With PET-OMat-S (machine-learned potential), we obtain for Mn2RhCoGe2 (space group P-6m2) a bulk modulus B_0 of 135 GPa.

With DFT-PBEsol, we obtain for rock-salt LaTe a bulk modulus B_0 of 62 GPa. In experiments on it, the bulk modulus is 60.6 GPa.

Calculations on ScTaCd2As2 (space group F222) with PET-OMAD-S (machine-learned potential) yield a bulk modulus B_0 of 108 GPa.

Calculations on HgZnS2 (space group R3m) (constrained to the CdZnS2 lattice) with MACE-MPA-0 (machine-learned potential) yield a bulk modulus B_0 of 62 GPa.

With MACE-MPA-0 (machine-learned potential), we obtain for MnFeCoNi (space group Pmm2) a bulk modulus B_0 of 129 GPa.

With DFT-PBEsol, we obtain for GaB5P3As3 (space group P3m1) a bulk modulus B_0 of 130 GPa.

With DFT-PBE, we obtain for TaN (space group P-62m) a bulk modulus B_0 of 307 GPa. Experimentally, TaN (P-62m) has a bulk modulus of 288 GPa (powder, synchrotron X-ray diffraction in a diamond anvil cell).

Calculations on CuZnS2 (space group P3m1) with DFT-PBEsol yield a bulk modulus B_0 of 86 GPa.

Calculations on MgSiO3 (space group C2/m) with MACE-MPA-0 (machine-learned potential) yield a bulk modulus B_0 of 170 GPa. When MgSiO3 (perovskite, Pnma) is measured, the bulk modulus is 254 GPa (K' fixed at 4, high-pressure X-ray diffraction).

Calculations on SnHfO4 (space group P-42_1m) with SevenNet-l3i5 (machine-learned potential) yield a bulk modulus B_0 of 193 GPa.

Calculations on Al4P3As (space group R3m) with DFT-PBE yield a bulk modulus B_0 of 79 GPa.

With MACE-MPA-0 (machine-learned potential), we obtain for wurtzite SiGe (space group P63mc) a bulk modulus B_0 of 77 GPa.

Calculations on AgH (space group P6_3mc) with DFT (LDA) yield a bulk modulus B_0 of 114 GPa.

With MACE-MPA-0+D3(BJ) (machine-learned potential), we obtain for Cd3Hg3SSe5 (space group P3m1) a bulk modulus B_0 of 46 GPa.

With EAM (force field), we obtain for ZrPd5 (space group F-43m) a bulk modulus B_0 of 185 GPa.

With MACE-MPA-0 (machine-learned potential), we obtain for HfZrVN3 (space group Imm2) a bulk modulus B_0 of 242 GPa.